Computed values

When Sr2Bi2O5 [Pnma, no. 62] is calculated with rev-vdW-DF2, the volume is 18.9 Å3/atom.

Experimentally, CaSnO3 (Pnma) has a volume of 12.42 Å³/atom (diffraction). We ran GGA-PBEsol on CaSnO3 [Pnma] and found that its volume is 12.3 Å3/atom.

In experiments on ZrMo2 (Fd-3m), the volume is 18.20 Å³/atom (diffraction). We ran rev-vdW-DF2 on C15 ZrMo2 [Fd-3m] and found that its volume is 18.1 Å3/atom.

Measurements on Ba(IO3)2·H2O (C2/c) find a volume of 14.91 Å³/atom (diffraction). We ran PBE+D3 on Ba(IO3)2·H2O [C2/c, no. 15] and found that its volume is 15.0 Å3/atom.

Experimentally, AuI (P42/ncm) has a volume of 32.48 Å³/atom (diffraction). When AuI [P42/ncm, no. 138] is calculated with revPBE+D3, the volume is 30.4 Å3/atom.

When PdPb2 (I4/mcm) is measured, the volume is 22.95 Å³/atom (diffraction). When PdPb2 [I4/mcm, no. 140] is calculated with LAK, the volume is 26.5 Å3/atom.

When CuSbS2 (Pnma) is measured, the volume is 20.70 Å³/atom (diffraction). We ran HSEsol on chalcostibite CuSbS2 and found that its volume is 20.1 Å3/atom.

In experiments on ZrIr (Pm-3m), the volume is 18.26 Å³/atom (diffraction). We ran HSE06+D3 on B2 ZrIr and found that its volume is 17.0 Å3/atom.

In the lab, YGa (Cmcm) shows a volume of 23.79 Å³/atom (diffraction). We ran vdW-DF-cx on YGa [Cmcm] and found that its volume is 23.3 Å3/atom.

In experiments on Er3Al5O12 (Ia-3d), the volume is 10.72 Å³/atom (102 K, diffraction). When Er3Al5O12 [Ia-3d] is calculated with DFT-LDA, the volume is 10.3 Å3/atom.

Experimentally, CeN (Fm-3m) has a volume of 15.73 Å³/atom (diffraction). We ran optB86b-vdW on CeN [Fm-3m] and found that its volume is 15.9 Å3/atom.

When FeGe(OH)6 [P1, no. 1] is calculated with revPBE+D3 (remark: D3 may have made this false), the volume is 7.6 Å3/atom.

Experiment gives NaI (Fm-3m) a volume of 33.90 Å³/atom (diffraction). When NaI [Fm-3m] is calculated with r2SCAN+D3, the volume is 32.6 Å3/atom.

In the lab, ZrSi (Pnma) shows a volume of 17.41 Å³/atom (diffraction). We ran BEEF-vdW on α-ZrSi and found that its volume is 17.7 Å3/atom.

In experiments on Sr(NO3)2 (Pa-3), the volume is 13.29 Å³/atom (173 K, diffraction). When Sr(NO3)2 [Pa-3, no. 205] is calculated with vdW-DF2, the volume is 13.7 Å3/atom.

Experimentally, KTaO3 (Pm-3m) has a volume of 12.69 Å³/atom (298 K, diffraction). When KTaO3 [Pm-3m, no. 221] is calculated with BLYP, the volume is 13.3 Å3/atom.